PBE run on Mg2ZnO3 (space group P-3m1), -1% uniaxial strain along [0001] finished: calculated Eg = 2.95 eV
PBE+D3(BJ) run on Zn2PCl (space group P3m1, #156), (0001)-plane biaxial strain: -3.6%, cell clamped out of plane finished: average nearest-neighbor distance = 2.298 Å, minimum first-shell coordination distance d_min of Cl = 2.498 Å, longest Cl–X distance (X = first-shell neighbor) = 2.498 Å
PET-OMat-S (machine-learned potential) run on Zn3Ge2 (space group P4/mbm, #127) (remark: without LO-TO splitting) finished: highest-frequency Γ mode without LO–TO splitting = 180 cm^-1
PBEsol run on Cu2GaAlO4 (space group P-3m1) finished: Hill-averaged shear modulus GH = 71.52 GPa, VRH-averaged elastic modulus E = 188.8 GPa, C11 = 268.3 GPa, C12 = 81.84 GPa, C13 = 104.0 GPa
PBEsol run on Lu3In2As5 (space group C2/m, #12) finished: N(E) within ~0.2 eV of EF = 0.213 states/eV per atom
r2SCAN run on AlInC3N6 (space group R3c, #161), fixed InGaC3N6 cell finished: electron effective mass m* = 0.90 mₑ
SevenNet-0 (machine-learned potential) run on SnSSe, freestanding sheet finished: average in-plane Young's modulus Y2D = 39.25 N/m
HSE06 run on Li2RhAlO4 (space group P-3m1, #164) finished: calculated Eg = 3.25 eV
PBEsol run on Pd2Ni2GeSi3 (space group Pm), +1.5% biaxial strain in the (001) plane finished: length of lattice vector a = 5.482 Å, lattice parameter b = 3.472 Å, unit cell dimension c = 5.778 Å, theoretical density = 7.356 g/cm^3, average nearest-neighbor distance = 2.354 Å, minimum first-shell coordination distance d_min of Pd = 2.335 Å
PBE run on Li2MnCoAs2 (space group P-4m2, #115), under biaxial strain of -2.4% in the (001) plane finished: N(E) within ~0.2 eV of EF = 0.554 states/eV per atom, spin polarisation of the electronic states near the Fermi level = 3.34 %, largest single-site spin moment (m_max) = 2.497 Bohr magnetons, total energy per atom referenced to zero strain = 4.883 meV/atom, average of the two in-plane principal stresses (tension taken as positive) = -2.217 GPa
LDA (VWN) run on HfPd2Te4Se2 (space group P3m1, #156) finished: N(E) within ~0.2 eV of EF = 0.481 states/eV per atom
PET-OMAD-S+D3(BJ) (machine-learned potential) run on Bi4SeTe5, freestanding sheet, uniaxial strain εyy = +2.4%, y in-plane and ⊥ shortest lattice vector finished: total energy per atom referenced to zero strain = 2.438 meV/atom, uniaxial stress as force per unit width (positive for tension) = 1.038 N/m
LDA run on HfTiGe2O8 (space group I-4m2, #119), fixed HfZrGe2O8 cell finished: calculated Eg = 2.64 eV
MACE-MPA-0 (machine-learned potential) run on HfZrTi2S8 (space group Amm2, #38) finished: lowest zone-center optical phonon frequency (negative if imaginary) = 38.03 cm^-1
PET-OMAD-S (machine-learned potential) run on Sc2InAlN4 (space group P4/mmm, #123), -1% uniaxial deformation along [001] finished: total energy per atom referenced to zero strain = 0.960 meV/atom, uniaxial stress (+ tensile, − compressive) = -2.846 GPa
PBE run on TaVN2 (space group P-6, #174), +1.5% uniaxial deformation along [1-100] finished: N(E) within ~0.4 eV of EF = 0.249 states/eV per atom, total energy per atom referenced to zero strain = 2.786 meV/atom, uniaxial stress (+ tensile, − compressive) = 5.700 GPa
PBEsol run on ZnCdGa4O8 (space group F-43m, #216) finished: volume per atom = 11.0 Å^3/atom
GW (G₀W₀@PBE) run on SiO2 (space group Fd-3m), +1% biaxial strain in the (111) plane finished: calculated Eg = 8.43 eV [experiment: unstrained SiO2 (quartz, P3121): band gap = 9.0 eV (approximate)]
PBE run on omega-phase titanium, uniaxial strain ∥ [11-20]: +1%, transverse dimensions constant finished: lowest zone-center optical phonon frequency (negative if imaginary) = 135.1 cm^-1
mBJ run on Pb2HfTiO6 (space group I4/m), -2.25% biaxial strain in the (001) plane, other dimensions held finished: calculated direct gap Eg,dir = 3.010 eV
PBEsol run on wurtzite InN (space group P63mc), +1.5% biaxial strain in the (10-10) plane finished: lowest zone-center optical phonon frequency (negative if imaginary) = 82.16 cm^-1
LAK run on yttrium oxyselenide (space group P-3m1, #164), -1% uniaxial deformation along [0001] finished: electron effective mass m* = 0.68 mₑ
PBE+D3(BJ) run on antifluorite disodium selenide (space group Fm-3m, #225) finished: volume per atom = 25.6 Å^3/atom [experiment: volume = 26.31 Å³/atom (diffraction)]
PBE run on hexagonal lanthanum trichloride, under biaxial strain of +2.4% in the (0001) plane finished: total energy per atom referenced to zero strain = 2.733 meV/atom, average of the two in-plane principal stresses (tension taken as positive) = 0.732 GPa